Simulation summary

crystal  space group  expt.  functional  volume [Å^3/atom]
intermetallic LaNiRhIn2  P4/nmm  -  DFT-r2SCAN  21.2
(C2H10N2)(C4H2O4)  P-1  volume 8.17 Å³/atom (120 K, diffraction)  r2SCAN+rVV10  7.9
intermetallic ScPt2Zn2Ga2  R-3m  -  DFT-r2SCAN  16.3
intermetallic Ca3LaIn2  Pmc2_1  -  DFT-r2SCAN  32.7
Sr3Zn9Al2  Immm  -  DFT-r2SCAN  20.1
C12H10B2N2O2  P2_1/c  -  r2SCAN+rVV10  9.5
intermetallic ZrMn5Ga7  Imm2  -  DFT-r2SCAN  15.0
potassium titanium oxide (K2Ti8O17)  C2/m  -  DFT-r2SCAN  13.2
Sr5Ca24  I-43m  -  DFT-r2SCAN  45.9
Na2AgCaBr5  Cmc21  -  r2SCAN+rVV10  29.1
Na4IrO5  I4  -  DFT-r2SCAN  12.2
LaYCo4P4  P4/mmm  -  DFT-r2SCAN  14.8
titanium aluminum antimonide (Ti6AlSb)  Amm2  -  DFT-r2SCAN  17.3
calcium aluminum phosphide (Ca3Al2P4)  Pnnm  -  DFT-r2SCAN  22.3
K2NaOCl  Amm2  -  r2SCAN+rVV10  23.5
thallium mercury chloride (Tl4HgCl4)  I4/m  -  r2SCAN+rVV10  34.6
nickel zinc phosphide (Ni2ZnP2)  C2/m  -  DFT-r2SCAN  13.0
intermetallic Sr3In3Ga8  Immm  -  DFT-r2SCAN  23.1
ordered Ba0.75Sr0.25  Cmcm  -  DFT-r2SCAN  62.6
intermetallic Sc6MnGa5  Immm  -  DFT-r2SCAN  18.7
intermetallic La12YAl3  P4/mmm  -  DFT-r2SCAN  32.3
Ag2SeBr8  P-1  -  r2SCAN+rVV10  29.2
Al2TeS4  I4/m  -  DFT-r2SCAN  23.9
Rb3NaTl2Cl6  C2/m  -  r2SCAN+rVV10  31.7